{"formula": "CdAlSbTe", "sg": "Cc", "xc": "r²SCAN+rVV10", "magnetization M [μB/atom]": 0.00}
{"formula": "Ag3In", "sg": "#194", "xc": "DFT-r2SCAN", "computed E_g [eV]": 0.00}
{"formula": "Tb3Te4Br", "sg": "#62", "xc": "r²SCAN, quasi-harmonic to first order", "direction-averaged linear expansion coefficient α_L(300 K) computed with the r2SCAN functional [10⁻⁶/K]": 13.4, "average Grüneisen parameter at room temperature (r2SCAN)": 1.31, "(∂P/∂T)_V at room temperature (r2SCAN) [MPa/K]": 1.66, "r2SCAN a-axis CTE at room temperature [10⁻⁶/K]": 6.4, "α_b (300 K, r2SCAN) [10⁻⁶/K]": 12.2, "axial thermal expansivity (1/c)(dc/dT) at room temperature from the r2SCAN meta-GGA [10⁻⁶/K]": 21.7}
{"formula": "Ba2LuBiO6", "sg": "#148", "xc": "DFT-r2SCAN", "ρ [g/cm^3]": 8.09, "decomposition energy ΔE_d (compound minus competing phases) [meV/atom]": -98, "cohesive energy per atom [eV atom⁻¹]": 5.45}
{"formula": "BaAu3Ga", "sg": "#129", "xc": "DFT-r2SCAN", "ρ [g/cm^3]": 11.18, "decomposition energy ΔE_d (compound minus competing phases) [meV/atom]": -9, "cohesive energy per atom [eV atom⁻¹]": 3.67, "electronic density of states at the Fermi level N(E_F) [per eV per atom]": 0.23}
{"formula": "AcSi3", "sg": "#194", "xc": "phonons alone in r²SCAN, at 300 K", "electron MFP at room temperature from r²SCAN [nm]": 5.8}
{"formula": "KFeSe2", "sg": "#15", "xc": "r²SCAN+rVV10", "volume per atom [A^3/atom]": 27.0}
{"formula": "BaSrTe2S6", "sg": "#146", "xc": "DFT-r2SCAN", "ρ [g/cm^3]": 3.67, "decomposition energy ΔE_d (compound minus competing phases) [meV/atom]": 44, "cohesive energy per atom [eV atom⁻¹]": 3.60}
{"formula": "Ba2LaSbO6", "sg": "#148", "xc": "DFT-PBEsol", "static ε_r": 23.9, "experiment": "static permittivity = 15.8 (polycrystal, resonant modes of a filled microwave cavity)"}
{"formula": "AcAsTe3S", "sg": "#129", "xc": "r²SCAN+rVV10", "ΔH_f [eV atom⁻¹]": -0.98}
{"formula": "NiZn3", "sg": "#139", "xc": "DFT-r2SCAN", "ΔH_f [eV atom⁻¹]": -0.17}
{"formula": "CAS2", "sg": "#165", "xc": "PBE0", "volume per atom [A^3/atom]": 12.9, "experiment": "CaAl2Si2O8 (P-1): volume = 12.86 Å³/atom (diffraction)"}
{"formula": "ThCI", "sg": "#12", "xc": "r²SCAN+rVV10", "magnetization M [μB/atom]": 0.00}
{"formula": "ThSn4Sb5", "sg": "#166", "xc": "DFT-r2SCAN", "ρ [g/cm^3]": 7.18, "decomposition energy ΔE_d (compound minus competing phases) [meV/atom]": 159, "cohesive energy per atom [eV atom⁻¹]": 3.30, "electronic density of states at the Fermi level N(E_F) [per eV per atom]": 0.63}
{"formula": "ZrTiGeH", "sg": "#139", "xc": "DFT-r2SCAN", "magnetization M [μB/atom]": 0.00}
{"formula": "MnWN2", "sg": "#160", "xc": "DFT-r2SCAN", "average electron effective mass [m0]": 1.21}
{"formula": "Th2SnPo", "sg": "R-3m", "xc": "isotropic Eliashberg theory in r²SCAN", "r2SCAN-based critical temperature within the isotropic Migdal–Eliashberg formalism [K]": 0.0}
{"formula": "LiMgPdIn", "sg": "F-43m", "xc": "DFT-r2SCAN", "ΔH_f [eV atom⁻¹]": -0.41}
{"formula": "zirconium monochloride", "sg": "#164", "xc": "r²SCAN+rVV10, from the optical spectrum", "ω_p,intra [eV]": 2.27}
{"formula": "YTiNbO6", "sg": "#11", "xc": "DFT-r2SCAN", "volume per atom [A^3/atom]": 11.7}
{"formula": "Sc4Hf3Ga", "sg": "#187", "xc": "a learned potential, at 300 K with vibrations, on a structure that the potential relaxed and DFT didn't", "vibrationally corrected equilibrium volume at room temperature (machine learning interatomic potential) [A^3/atom]": 22.11}
{"formula": "LuOAt", "sg": "#12", "xc": "r²SCAN+D4", "decomposition energy ΔE_d (compound minus competing phases) [meV/atom]": -81}
{"formula": "NbAl2B6", "sg": "P6/mmm", "xc": "DFT-PBEsol", "volume per atom [A^3/atom]": 8.7}
{"formula": "HgPt4S5", "sg": "#15", "xc": "r²SCAN+rVV10", "computed E_g [eV]": 1.15}